DFT results

We ran BEEF-vdW on Sr2CrNbO6 (space group C2/m) (remark: not the ground state; doubtful: it includes the strain energy of another functional's geometry) and found that its formation energy is -2.83 eV atom⁻¹. When BaSn3Te4 (space group Pm-3m) is calculated with PET-OMAD-S (machine-learned potential) (remark: doubtful: the cell and its end members may not have kept one structure), the SnTe–BaTe mixing energy (Fm-3m endmembers as reference) is 73.04 meV per atom. We ran r2SCAN on HfPtSi (space group F-43m) (-1% uniaxial strain along [001]) and found that its strain energy is 0.900 meV per atom and its uniaxial tensile stress (negative in compression) is -1.547 GPa. We ran HSE06 on HfRhNiCu (space group Pmmm) (biaxial ε_∥ = -0.8%, (001) plane) (remark: without LO-TO splitting) and found that its highest Γ-point phonon frequency is 238 cm^-1. When Lu3C (space group Immm) is calculated with PBEsol, the N(E) within ~0.2 eV of E_F is 1.093 states/eV per atom, the mean carrier speed at the Fermi energy is 2.310 10⁵ m/s, the polycrystalline shear modulus in the Voigt-Reuss-Hill approximation is 46.46 GPa, the Young's modulus (Voigt–Reuss–Hill average) is 113.5 GPa, the isotropic Poisson ratio (VRH) is 0.222 and the longitudinal wave velocity of the polycrystalline aggregate is 3.573 km/s. We ran r2SCAN on Sr3CoO6 (space group C2/m) (in the unit cell of Ba3CoO6) and found that its lowest q = 0 optical phonon frequency ν_opt (minus sign if imaginary) is -179.1 cm^-1. We ran optB88-vdW on tin monotelluride (SnTe) (space group P3m1) and found that its N(E) within ~0.2 eV of E_F is 0.116 states/eV per atom. We ran r2SCAN on LiCuGa2O4 (space group P-6m2) (remark: doubtful) and found that its hole effective mass (harmonic mean over directions) is 5.521 m₀. When rock-salt barium monoxide (space group Fm-3m) (under an applied pressure of 1 GPa) is calculated with WC, the theoretical E_gap is 1.78 eV. In experiments on BaO (Fm-3m) at ambient pressure, the band gap is 3.95 eV. We ran r2SCAN on CaMgLa2 (space group Fm-3m) and found that its λ is 0.494 and its conduction-electron mean free path at 300 K is 3.296 nm. When HfZrCSb (space group P-6m2) is calculated with PET-OMat-S (machine-learned potential), the formation energy is -0.81 eV atom⁻¹. We ran r²SCAN+D3(BJ)-ATM on MoSiGe (space group P3_212) (biaxial ε_∥ = -0.75%, (0001) plane) and found that its volume is 13.9 Å3/atom.